Task: estimate the DFT (PBE) result for Hf2TiN3 in C2/c.
Answer: atomic volume 11.1 Å^3/atom

Q: What does SevenNet-0 (machine-learned potential) give for AgLiO in P4/mmm?
A: The atomic volume is 12.3 Å^3/atom.

Task: estimate the rev-vdW-DF2 result for stannite Cu2ZnSnS4 (remark: doubtful).
Answer: atomic volume 20.1 Å^3/atom
In experiments on Cu2ZnSnS4 (I-4), the volume is 20.02 Å³/atom (293 K, diffraction).

Q: What does r2SCAN meta-GGA give for ordered Mg0.5Cd0.5S in P3m1 (+1% uniaxial strain along [1-100])?
A: The atomic volume is 24.1 Å^3/atom.

Q: What does PET-OMAD-S (machine-learned potential) give for ordered Sn0.875Si0.125 in P3m1?
A: The atomic volume is 32.7 Å^3/atom.

Q: What does SevenNet-0 (machine-learned potential) give for BeHg2ZnTe4 in Pmm2?
A: The atomic volume is 30.9 Å^3/atom.

Task: estimate the PET-OMat-S (machine-learned potential) result for RbScHf2O6 in Amm2 (at 7.5 GPa).
Answer: atomic volume 13.5 Å^3/atom

Task: estimate the r2SCAN meta-GGA result for Ta2Nb3C2N3 in Amm2 (+1.2% biaxial strain in the (001) plane).
Answer: atomic volume 11.3 Å^3/atom

Q: What does DFT (PBEsol) give for VPtS4 in P2/m (at 6 GPa)?
A: The atomic volume is 15.9 Å^3/atom.

Q: What does DFT (PBEsol) give for ordered CdS0.2Te0.8 in R3m (+1.6% uniaxial strain along [11-20])?
A: The atomic volume is 32.4 Å^3/atom.

Q: What does MACE-MPA-0 (machine-learned potential) give for NbV3O8 in Cmmm?
A: The atomic volume is 11.0 Å^3/atom.

Q: What does DFT (PBEsol) give for In2Al5N7 in I-4m2?
A: The atomic volume is 11.8 Å^3/atom.

Task: estimate the PW91 result for ordered Ga0.5Al0.5N in P3m1 (-0.75% biaxial strain in the (0001) plane).
Answer: atomic volume 11.3 Å^3/atom

Q: What does PET-OMat-S (machine-learned potential) give for Sr2MnO4 in I4/mmm?
A: The atomic volume is 13.4 Å^3/atom.
Experimentally, it has a volume of 12.80 Å³/atom (diffraction).

Task: estimate the PET-OMAD-S (machine-learned potential) result for LiInSe2 in Pna21.
Answer: atomic volume 25.9 Å^3/atom

Task: estimate the PBE+D3(BJ) result for ordered Ge0.5Si0.5O2 in Cmmm (-2% uniaxial strain along [001]).
Answer: atomic volume 8.7 Å^3/atom

Task: estimate the r²SCAN+D3(BJ) result for CuS in P6_3mc.
Answer: atomic volume 16.9 Å^3/atom
As measured, CuS (P63/mmc) has a volume of 17.01 Å³/atom (diffraction).

Q: What does DFT (PBEsol) give for B2 CoFe in Pm-3m (-3% uniaxial strain along [110])?
A: The atomic volume is 11.0 Å^3/atom.
As measured, unstrained CoFe (Pm-3m) has a volume of 11.66 Å³/atom (diffraction).

Q: What does DFT (PBEsol) give for tetragonal rutile VO2 (+0.8% biaxial strain in the (100) plane)?
A: The atomic volume is 9.7 Å^3/atom.
As measured, unstrained VO2 (P42/mnm) has a volume of 9.77 Å³/atom (diffraction).

Q: What does PET-OMat-S (machine-learned potential) give for SrCaMn2Bi4 in P4mm (remark: not the ground state)?
A: The atomic volume is 29.0 Å^3/atom.

Q: What does PET-OMat-S (machine-learned potential) give for fcc VH2?
A: The atomic volume is 6.2 Å^3/atom.
In experiments on VH2 (Fm-3m), the volume is 6.49 Å³/atom (diffraction).

Q: What does DFT (PBEsol) give for KLaTa2O6 in P4/mmm?
A: The atomic volume is 12.9 Å^3/atom.

Q: What does PET-MAD-S 1.6+D3(BJ) (machine-learned potential) give for ZrPtS4 in P2/m (-3% biaxial strain in the (100) plane)?
A: The atomic volume is 20.1 Å^3/atom.

Q: What does PET-OMat-S (machine-learned potential) give for VWN2 in Pmn2_1 (+4.5% biaxial strain in the (001) plane)?
A: The atomic volume is 11.8 Å^3/atom.

Q: What does r2SCAN meta-GGA give for AlGa3SbP3 in R3m?
A: The atomic volume is 22.5 Å^3/atom.

Task: estimate the PET-OMat-S (machine-learned potential) result for α-Si3N4.
Answer: atomic volume 10.7 Å^3/atom
Experimentally, Si3N4 (P31c) has a volume of 10.49 Å³/atom (diffraction).

Task: estimate the vdW-DF2 result for Janus SnSSe in P3m1.
Answer: atomic volume 28.1 Å^3/atom

Q: What does PET-MAD-S 1.6 (machine-learned potential) give for millerite (NiS) in R3m?
A: The atomic volume is 13.7 Å^3/atom.
In experiments on it, the volume is 14.02 Å³/atom (diffraction).

Task: estimate the DFT (PBEsol) result for CaGa2 in P6_3/mmc.
Answer: atomic volume 20.4 Å^3/atom

Task: estimate the rVV10 result for PbGeCTe in R3m (remark: doubtful).
Answer: atomic volume 28.4 Å^3/atom

Task: estimate the r2SCAN meta-GGA result for TiTaNb5Ru7 in Amm2.
Answer: atomic volume 15.6 Å^3/atom

Task: estimate the DFT (PBEsol) result for MgZnSn2O6 in R3 (+1.2% biaxial strain in the (0001) plane).
Answer: atomic volume 11.6 Å^3/atom